{"formula": "ordered Ge0.375Si0.625", "sg": "Amm2", "case": "-0.8% uniaxial strain parallel to [010]", "xc": "HSE06@PBE", "computed energy gap [eV]": 0.9}
{"formula": "SiO2", "sg": "P6422", "case": "+1.5% biaxial strain in the (0001) plane", "xc": "DFT (PBE)", "lattice constant a [Å]": 5.184, "length of lattice vector c [Å]": 5.487, "density ρ [g/cm3]": 2.344, "mean NN distance [Å]": 1.627, "shortest bond length from O to its first coordination sphere [Å]": 1.627, "largest O–ligand distance in the first coordination shell [Å]": 1.627, "expt.": "unstrained SiO2 (high-temperature quartz, P6222): a = 5, c = 5.46 Å (high-temperature phase, above 573 C); unstrained SiO2 (β-quartz, P6222): density = 2.53 g/cm³ (high-temperature form)"}
{"formula": "CGe7", "sg": "P3m1", "case": "biaxially strained by +0.8% in the (0001) plane", "xc": "PET-MAD-S 1.6 (machine-learned potential)", "ΔE vs. the undeformed cell [meV/atom]": 1.385, "avg. in-plane stress (+ = tension) [GPa]": 1.362}
{"formula": "HfO8Ti2Zr", "sg": "C222", "xc": "DFT (PBEsol)", "remark": "doubtful: it includes the strain energy of another functional's geometry", "formation energy per atom [eV atom⁻¹]": -3.3}
{"formula": "ordered Sc0.5In0.5N", "sg": "P4/mmm", "xc": "GW (G0W0@LDA)", "computed direct band gap [eV]": 1.748}
{"formula": "SnGe2Si3N8", "sg": "Pm", "case": "at 5 GPa", "xc": "DFT (PBEsol)", "remark": "doubtful", "reciprocal of the direction-averaged inverse hole effective mass [m_0]": 2.355}
{"formula": "Au2P3", "sg": "C2/m", "case": "-1.6% uniaxial strain parallel to [010]", "xc": "PET-MAD-S 1.6 (machine-learned potential)", "ΔE vs. the undeformed cell [meV/atom]": 1.228, "uniaxial stress σ (positive in tension) [GPa]": -1.325}
{"formula": "NaCl-type yttrium antimonide", "xc": "DFT (PBEsol)", "mean atomic volume [Å³/atom]": 29, "expt.": "volume = 29.28 Å³/atom (diffraction)"}
{"formula": "ordered InSb0.75P0.25", "sg": "P-43m", "xc": "DFT-LDA", "K0 [GPa]": 51}
{"formula": "AlGa2InS6", "sg": "R3", "xc": "DFT-LDA", "mean atomic volume [Å³/atom]": 18}
{"formula": "In3GaTe2Se2", "sg": "P3m1", "xc": "HSE03", "computed energy gap [eV]": 0.7}
{"formula": "HfTi3O8", "sg": "C222", "case": "-3% biaxial strain in the (100) plane", "xc": "CHGNet 0.3.0 (machine-learned potential)", "ΔE vs. the undeformed cell [meV/atom]": 12.08, "avg. in-plane stress (+ = tension) [GPa]": -5.213}
{"formula": "BaSrO4", "sg": "I422", "xc": "MACE-MPA-0 (machine-learned potential)", "frequency of the lowest Γ-point optical mode (negative values denote imaginary frequencies) [cm⁻¹]": 102.6}
{"formula": "HfSi4Ti2Zr", "sg": "Pm", "xc": "DFT (PBEsol)", "shortest bond length from Hf to its first coordination sphere [Å]": 2.618, "largest Hf–ligand distance in the first coordination shell [Å]": 2.842}
{"formula": "Br5Cd2ClFe", "sg": "P3m1", "xc": "rVV10", "electronic density of states near the Fermi level (within about 0.2 eV) [states/eV per atom]": 0.401, "spin polarization near the Fermi level [%]": -100, "highest spin magnetic moment among all atomic sites [μB]": 3.491}
{"formula": "rock-salt tin carbide", "xc": "DFT (PBEsol)", "K0 [GPa]": 151}